DFT results

* wurtzite HgS, (11-20) facet, 8.3 Å thin film: GGA-PBEsol surface energy 0.20 J/m2
* rutile VO2 (space group P4_2/mnm), (001) facet, 7.0 Å thin film: PBEsol+U largest spin moment on one atom 1.327 μB
* K2NiF4-type PbBa2O4, (001) facet, 19.9 Å thin film: GGA-PBEsol ionization energy 4.03 eV
* RuWO4 (space group Cmmm), (100) facet, 6.8 Å thin film: RPBE work function 5.45 eV
* PdPt3GeSi3 (space group Pm), neutral missing Si atom (V_Si) (next to 2 Pd, 4 Pt and 2 Si), cell size N_atoms = 32: r²SCAN density of states within about 0.4 eV of the Fermi level 0.227 states/eV per atom
* SiGe (space group C2/c): GGA-PBE calculated widest gap near the Fermi level 0.528 eV, calculated gap between filled and empty levels 0.528 eV; vs expt.: Si0.5Ge0.5 (alloy, amorphous): optical gap 1.45 eV (film, hydrogenated a-Si,Ge:H, about 50 at.% Ge, glow discharge, Tauc plot)
* Sn2SSe3 (space group P3m1), Sn-site Bi (Bi_Sn) (next to 6 Se), doped with 25% bismuth: PBE+D3(BJ) lattice constant a 3.824 Å, lattice constant c 11.88 Å, mean distance from the doped site to its 6 nearest neighbours 2.852 Å, change in volume per atom 1.118 %
* GeSi3 (space group P3m1): GGA-PBEsol lattice constant a 3.863 Å, lattice constant c 6.380 Å, density 3.159 g/cm³, mean distance to the nearest neighbour 2.367 Å, shortest distance between two atoms other than H 2.361 Å
* SnCuO2 (space group P4mm): PBE+D3(BJ) lattice constant a 3.862 Å
* wurtzite AlN (space group P6_3mc), neutral H interstitial defect (H_i), supercell of 36 atoms, under aluminum-rich conditions: r2SCAN+D3(BJ)-ATM defect formation energy 2.97 eV
* MgCd2ZnTeSe3 (space group P1): MACE-MPA-0 (machine-learned potential) shear modulus (Hill average) 16.24 GPa, Young's modulus (Hill average) 43.19 GPa, highest zone-centre vibration of the computed cell 254.4 cm⁻¹, energy of mixing from MgCd2ZnTe4 and MgCd2ZnSe4 in the I-4 structure 11.07 meV/atom, Poisson's ratio (Hill average) 0.330, longitudinal speed of sound in a polycrystal 3.639 km/s
* WHfO4 (space group Cmmm): PET-OMAD-S (machine-learned potential) volume 11.8 Å³/atom
* NiCo2Si6 (space group P-3m1), Co-site Fe (Fe_Co), doped with 12.5% iron: GGA-PBEsol density of states within about 0.4 eV of the Fermi level 0.297 states/eV per atom
* InCuPI (space group R3m): HSE06+D4 calculated band gap 1.64 eV
* 3R-TaSe2 (space group R3m), sheet, 4 layers: PBE+D3(BJ) cleavage energy 0.60 J/m2
* anatase-type SnO2 (space group I41/amd), neutral Sn vacancy, 30-atom cell: GGA-PBEsol calculated widest gap near the Fermi level 0.908 eV, calculated gap between filled and empty levels 0.000 eV; vs expt.: undoped SnO2 (P42/mnm): band gap 3.6 eV (300 K, optical)
* Sn4Cu3Au (space group P-3m1): GGA-PBE energy of formation -0.08 eV/atom
* ZnCdTe2 (space group P-4m2), B substituting for Zn, 1 in 8: GGA-PBEsol (remark: doubtful: it includes the strain energy of another functional's geometry) substitution energy 3.12 eV
* Ga4As3P (space group P-43m): DFT-LDA shear modulus (Hill average) 48.46 GPa, Young's modulus (Hill average) 120.3 GPa, energy of mixing from GaP and GaAs in the F-43m structure 6.158 meV/atom, Poisson's ratio (Hill average) 0.241, Vickers hardness (empirical estimate) 7.318 GPa, longitudinal speed of sound in a polycrystal 5.253 km/s
* spinel In2MgO4: AM05 Poisson's ratio (Hill average) 0.311, longitudinal speed of sound in a polycrystal 5.994 km/s, transverse speed of sound in a polycrystal 3.140 km/s, elastic Debye temperature 442.9 K
* NbTaLi2O6 (space group R3), neutral missing Li atom (V_Li) (site 2 of 2), supercell size: 40 atoms, reference: pure elements: SevenNet-0 (machine-learned potential) defect formation energy 4.34 eV
* ZrSeTe (space group P3m1): r2SCAN+rVV10 volume 28.5 Å³/atom
* HfSSe (space group P3m1), sheet, 1 layer: PBE+D3(BJ) mean electron mass 0.36 m_e
* NiPd (space group R-3m): GGA-PBEsol volume 12.7 Å³/atom
* rocksalt ZnO (space group Fm-3m), (001) facet, 12.8 Å thin film: GGA-PBEsol electron affinity 4.42 eV; vs expt.: ZnO (P63mc): electron affinity 4.5 eV
* GaInSSe (space group P3m1), 2D sheet, number of layers: 4: HSE06@PBE calculated band gap 1.49 eV
* Ge3SSeTe (space group P3m1), (11-20) facet, 4.0 Å thin film: r²SCAN electron affinity 3.91 eV
* MgS, (001) film, about 10 Å thick, with Sn for the outermost Mg: HSE06@PBE calculated band gap 1.31 eV
* ZrHfC2 (space group R-3m), (10-10) surface, 3.8 Å film: DFT-LDA ionization energy 3.87 eV
* TiTaAl4 (space group Amm2): PET-OMat-S (machine-learned potential) (remark: without LO-TO splitting) top optical phonon 343 cm-1
* In3Al3Y2N8 (space group R-3m): PET-OMAD-S+D3(BJ) (machine-learned potential) elastic constant C44 109.6 GPa, highest zone-centre vibration of the computed cell 671.1 cm⁻¹, Poisson's ratio (Hill average) 0.269, longitudinal speed of sound in a polycrystal 7.171 km/s, transverse speed of sound in a polycrystal 4.033 km/s, elastic Debye temperature 598.5 K
* SrAg4SbBi (space group R3m): DFT-LDA density of states within about 0.4 eV of the Fermi level 0.174 states/eV per atom